First-principles data

crystal  symmetry  method  volume [Å3/atom]  measured
Mg6Zn5Sn  Immm  r²SCAN  18.4  -
Mn₂Am₂O₇  Fd-3m, No. 227  r²SCAN+U  11.8  -
BaSO₃  Pm, No. 6  r²SCAN  16.7  -
Rb2FeGeF6  Immm  r²SCAN+U  15.9  -
In₃Ga₂Bi₂  C2/m, No. 12  r²SCAN+rVV10  27.4  -
Zr2Fe2Co2GaAl  P-4m2  r²SCAN  14.3  -
C₁₁H₁₁ClN₅O₇Re  P-1, No. 2  r²SCAN+rVV10  11.1  -
Fr₂VI₅  Fmm2, No. 42  r²SCAN+U+rVV10  48.3  -
Pb2ZrTiO6  Pm  r²SCAN  13.7  -
MgPd2  I4/mmm  r²SCAN  15.3  -
BaThTe₄  C2/m, No. 12  r²SCAN+rVV10  35.3  -
Ca₃Ni₇Si₂  R-3m, No. 166  r²SCAN  14.6  -
C2H7N4NaO2  Pnma  r²SCAN+rVV10  8.7  volume 9.27 Å³/atom (293 K, diffraction)
MgTi₂MnIr₂Ga₂  P-4m2, No. 115  r²SCAN  14.7  -
Ca₂Ru₃RhSi₄  P-4m2, No. 115  r²SCAN  16.8  -
Rb₃U₂O₅F₂  Cmcm, No. 63  r²SCAN+U  18.6  -
Li₂ScGaCl₆  R3, No. 146  r²SCAN  22.9  -
LaMg₆Cu₆  Immm, No. 71  r²SCAN  17.1  -
Sr2PtInO6  Fm-3m  r²SCAN  13.3  -
RbUS₃  Pm-3m, No. 221  r²SCAN+rVV10  27.9  -
Fr₂NaVCl₆  Fm-3m, No. 225  r²SCAN+U+rVV10  27.7  -
Ba4SrTa3O12  Im-3m  r²SCAN  14.9  -
Ni₁₅PdAl₄  P4/mmm, No. 123  r²SCAN  11.1  -
CuSn₄S₈  F-43m, No. 216  r²SCAN  22.2  -